tetragonal NiAu₇ in I4/mmm
functional: SevenNet-0 (machine-learned potential)
remark: doubtful
ΔE_f: 0.07 eV atom⁻¹

chalcopyrite CuBS₂, (100) in-plane biaxial strain of +1.6%, no out-of-plane cell relaxation
functional: r²SCAN
calculated energy gap: 2.05 eV
experiment: CuBS2 (I-42d): optical gap = 3.61 eV (at an unstated temperature, by diffuse reflectance, on a powder)